## niobium triselenide (space group P2$_{1}$/m)
optB88-vdW, Reuss's bound, as under hydrostatic pressure results
bulk elastic modulus: 39 GPa

## tetragonal silver thiogallate
DFT (r2SCAN) results
ΔE$_{f}$: -0.6 eV atom⁻¹
measured: formation enthalpy -0.7846 eV/atom (298 K, EMF)

## corundum-type chromium(III) oxide
optB86b-vdW results
cell length a: 4.898 Å
c: 13.753 Å
measured: a = 4.93, c = 13.56 Å (corundum)

## Ba₃ThSe₇ (space group No. 44)
rev-vdW-DF2 results
ΔE$_{f}$: -1.7 eV atom⁻¹

## spinel iron(II) chromite
optB86b-vdW results
μ$_{spin}$(Fe): 3.07 μB
μ$_{spin}$(Cr): 2.33 μB

## wurtzite gallium(III) nitride
DFT (LDA) results
high-frequency dielectric constant: 5.69
measured: electronic permittivity 5.35 (wurtzite, high-frequency)

## rock-salt PbTe (space group Fm-3m)
DFT (PBE) results
cell volume per atom: 35 Å³/atom
measured: volume 33.60 Å³/atom (diffraction)

## B19 PdTi
DFT (PBE) results
magnetization M: 0.0 μ_B/atom

## dysprosium arsenide (space group Fm$\bar{3}$m)
DFT (LDA) results
cell volume per atom: 23 Å³/atom
measured: volume 24.14 Å³/atom (diffraction)

## rocksalt silver(I) bromide
vdW-DF3-opt2 results
bulk elastic modulus: 48 GPa
measured: bulk modulus 40.7 GPa (298 K, adiabatic)

## Ta$_{2}$K$_{3}$AsSe$_{11}$ (space group Cc)
DFT (r2SCAN) results
cell length a: 15.054 Å
lattice parameter b: 13.191 Å
c: 10.043 Å
lattice parameter β: 100.00 °

## pyrochlore Y2Ti2O7 (space group Fd-3m)
DFT (LDA) results
cell volume per atom: 11 Å³/atom
measured: volume 11.70 Å³/atom (293 K, diffraction)